Computed values

Compound  Symmetry  System  Theory  Remark  Result  measured
tetragonal CuAlSe2 (copper aluminum selenide)  P42/m  -  PBEsol+D3  -  computed smallest direct gap 2.842 eV  CuAlSe2 (I-42d): band gap 2.67 eV (295 K)
Mn4FeIr3  I4/mmm  -  r²SCAN  -  electronic density of states near the Fermi level (within about 0.2 eV) 0.512 states/eV per atom; spin polarization near the Fermi level 94.66 %; G_H 97.83 GPa; Young's modulus E in the Hill approximation 247.3 GPa; second-order elastic constant C11 335.2 GPa; second-order elastic constant C12 39.55 GPa  -
monoclinic CrTa4NbC6 (chromium tantalum niobium carbide)  P2/m  -  LDA  doubtful: it includes the strain energy of another functional's geometry  E_f -0.4 eV atom⁻¹  -
trigonal Cd3Zn3Se5Te  P3m1  +1.6% biaxial strain in the (0001) plane  GLLB-SC  -  computed band gap E_g 1.1 eV  -
tetragonal BaCrS2 (barium chromium sulfide)  P4/nmm  spins up-up-down-down  PBEsol  -  net magnetic moment μ 0.0 μ_B/atom  -
tetragonal intermetallic Nb7Cu  I4/mmm  -  r²SCAN  -  volume 17 A^3/atom  -
monoclinic intermetallic PdNiCu3  C2/c  on the lattice of PdAuCu3  HSE12  -  electronic density of states near the Fermi level (within about 0.2 eV) 0.268 states/eV per atom  -
monoclinic Ta5V3N6 (tantalum vanadium nitride)  C2/m  -  PBEsol  -  volume 11 A^3/atom  -
tetragonal BaPbTe2 (barium lead telluride)  P4/mmm  -  PET-OMAD-S (machine-learned potential)  -  volume 38 A^3/atom  -
tetragonal Au3TaTe4 (gold tantalum telluride)  P-42m  -1% biaxial strain in the (001) plane  MACE-MPA-0 (machine-learned potential)  doubtful: it relaxed to a cell whose proportions differ from the given one's by over 8%  volume 31 A^3/atom  -
monoclinic Ge2H12Al2N2  P21/c  -  r2SCAN+rVV10  -  E_f -0.1 eV atom⁻¹  -
rhombohedral Zr3CO  R-3  -  MS0  -  electronic density of states near the Fermi level (within about 0.2 eV) 0.410 states/eV per atom  -
Ni3Fe  P63/mmc  -  LDA  -  volume 10 A^3/atom  Ni3Fe (Pm-3m): volume 11.14 Å³/atom (diffraction)
tetragonal Na2H4ScO4Cl  P4/nmm  -  PBEsol  -  G_H 12.63 GPa; Young's modulus E in the Hill approximation 33.30 GPa; second-order elastic constant C11 41.33 GPa; second-order elastic constant C12 25.94 GPa; second-order elastic constant C13 25.63 GPa  -
orthorhombic intermetallic Pt5Cu7  Cmmm  -  r²SCAN  without LO-TO splitting  top zone-centre optical mode 221 cm-1  -
rhombohedral Bi2Te3  -  +1.6% uniaxial strain along [0001]  r²SCAN  -  effective mass of electrons 0.13 m_e  unstrained Bi2Te3 (tetradymite, R-3m): electron mass 0.58 m_e (density-of-states)